r2SCAN meta-GGA gives Hf2VAu [P4/mmm, tetragonal] a formation energy from the elements of -0.24 eV/atom.
MACE-MPA-0 (machine-learned potential) gives MgGeS3 [R-3, rhombohedral] a formation energy from the elements of -0.59 eV/atom.
rVV10 predicts that BaPdTe [F-43m, cubic] has a formation energy from the elements of -1.02 eV/atom.
r²SCAN+SOC predicts that HfNbMo2C4 [Cmmm, orthorhombic] has a formation energy from the elements of -0.40 eV/atom.
SCAN gives Ti3W3Si4 [Amm2, orthorhombic] (remark: doubtful: it includes the strain energy of another functional's geometry) a formation energy from the elements of -0.48 eV/atom.
GGA-PBEsol gives In7P5As2 [R3m, rhombohedral] a formation energy from the elements of -0.20 eV/atom.
r2SCAN meta-GGA predicts that V6PtNi [Pm-3] has a formation energy from the elements of -0.32 eV/atom.
GGA-PBEsol predicts that karrooite (MgTi2O5) [Cmcm] has a formation energy from the elements of -3.08 eV/atom. As measured, it has a formation enthalpy of -2508 kJ/mol, or -3.249 eV/atom (powder, 298 K, quoted from thermochemical tables).
vdW-DF3-opt1 predicts that Sr2AuSb [P4/mmm, tetragonal] has a formation energy from the elements of -0.93 eV/atom.
optB88-vdW gives Hf4TeSe3 [C2] (remark: doubtful: it includes the strain energy of another functional's geometry) a formation energy from the elements of -1.00 eV/atom.
HSE06 hybrid DFT predicts that YGa2AlAs4 [I-42m, tetragonal] has a formation energy from the elements of -0.59 eV/atom.
SevenNet-l3i5 (machine-learned potential) gives Ir2AlSi [Fm-3m, cubic] a formation energy from the elements of -0.64 eV/atom.